## Mg5Al3 (Amm2)
SevenNet-l3i5 (machine-learned potential) results
volume: 20.1 Å³/atom

## TaZr₃Si₄ (#6)
MACE-MPA-0 (machine-learned potential) results
volume: 17.0 Å³/atom

## Ag₂HgSiTe₄ (#121)
PET-OMAD-S (machine-learned potential) results
volume: 30.8 Å³/atom

## Sn₃Ge₃Se₂STe₃ (#8)
PBEsol results
volume: 26.0 Å³/atom

## In₂Ga₂AlAs₅ (#8)
LDA results
volume: 24.2 Å³/atom

## SrCaScVO₆ (#82)
PBEsol results
volume: 11.7 Å³/atom

## InAlGa₂O₆ (#146)
PBEsol results
volume: 10.2 Å³/atom

## In₆TeSe₂S₃ (#8)
PBE+D3(BJ) results
volume: 28.8 Å³/atom

## Ca₂AuN (#63)
r2SCAN+D4 results
volume: 19.4 Å³/atom
measured: volume = 19.89 Å³/atom (diffraction)

## VC (#71)
PBEsol results
volume: 8.7 Å³/atom
measured: VC (Fm-3m): volume = 9.14 Å³/atom (diffraction)

## orpiment (As₂S₃)
rev-vdW-DF2 results
volume: 22.7 Å³/atom
measured: volume = 23.14 Å³/atom (diffraction)

## Al₄As₃Sb (#8)
PBEsol results
volume: 24.4 Å³/atom

## 4H-Ge
PBEsol results
volume: 23.5 Å³/atom
measured: Ge (Fd-3m): volume = 22.64 Å³/atom (298 K, diffraction)

## Na₆ZnS₄ (#186)
PBEsol results
volume: 21.2 Å³/atom

## ZnCdGe₂As₄ (#82)
PET-OMAD-S (machine-learned potential) results
volume: 23.7 Å³/atom

## ZrS2 (P21/c)
r2SCAN results
volume: 20.7 Å³/atom

## MgZnO2 (P3m1)
rigid-ion Morse (force field) results
volume: 11.8 Å³/atom

## Mg₂SeS (#123)
PBEsol results
volume: 19.5 Å³/atom

## TiV₂MoSi₈ (#25)
PBE results
volume: 13.8 Å³/atom

## In₂Sc₃N₅ (#71)
PET-OMat-S+D3(BJ) (machine-learned potential) results
volume: 11.8 Å³/atom

## rocksalt InP (#225)
PBEsol results
volume: 20.2 Å³/atom
measured: InP (F-43m): volume = 25.03 Å³/atom (diffraction)

## CaGa2 (P63/mmc)
PET-OMat-S (machine-learned potential) results
volume: 21.6 Å³/atom

## PbHgS₂ (#160)
r2SCAN results
volume: 27.5 Å³/atom

## CaMgO₂ (#123)
MACE-MPA-0 (machine-learned potential) results
volume: 12.1 Å³/atom

## tetragonal TlInTe2 (I4/mcm)
PBEsol results
volume: 31.2 Å³/atom
measured: volume = 32.38 Å³/atom (diffraction)

## CaMgH₄ (#11)
MACE-MPA-0 (machine-learned potential) results
volume: 10.8 Å³/atom

## Sc₂TaNbO₈ (#8)
MACE-MPA-0 (machine-learned potential) results
volume: 13.1 Å³/atom

## Pb2HfZrO6 (P4/mmm)
MACE-MPA-0 (machine-learned potential) results
volume: 14.6 Å³/atom

## In₃PAsSb (#44)
SevenNet-0 (machine-learned potential) results
volume: 30.6 Å³/atom

## GaAlSbAs (#8)
PBE results
volume: 26.7 Å³/atom

## Heusler TiCo₂Sn
MACE-MPA-0 (machine-learned potential) results
volume: 13.9 Å³/atom
measured: volume = 13.96 Å³/atom (diffraction)

## LiMgPdHg (#216)
PBE results
volume: 17.3 Å³/atom